| formula | space group | method | result | measured |
|---|---|---|---|---|
| YbMnB₄ | Cmmm | DFT (r2SCAN) | calculated band gap 0.00 eV | - |
| Cu₃TiO₄ | C2/m | DFT (r2SCAN) | E_f -1.60 eV/atom | - |
| K₂CoF₆ | Fm-3m | r2SCAN+U | calculated direct band gap 2.37 eV | - |
| Li₂ZnSi | P6₃/mmc | DFT-PBE | bulk modulus B 47 GPa | - |
| defect pyrochlore AgSbO₃ | - | G0W0 from HSE06 | minimum direct G0W0 band gap (HSE06 starting point) 3.08 eV; difference between the lowest direct and fundamental band gaps (E_dir − Eg) from G₀W₀ on top of HSE06 0.03 eV | band gap 2.3 eV (powder, spectroscopic ellipsometry) |
| HT-CuCN | - | DFT (r2SCAN) | calculated direct band gap 2.77 eV | - |
| Sm₄Fe₃TiO₁₂ | P-1 | r2SCAN+U | ρ 7.09 g/cc; energy relative to competing phases 1 meV per atom | - |
| Cu₃V₂O₈ | P-1 | DFT (r2SCAN) | ρ 5.09 g/cc; energy relative to competing phases 26 meV per atom; cohesive energy of the solid 5.05 eV/atom | density 4.5 g/cm³ (mcbirneyite, calculated from X-ray cell) |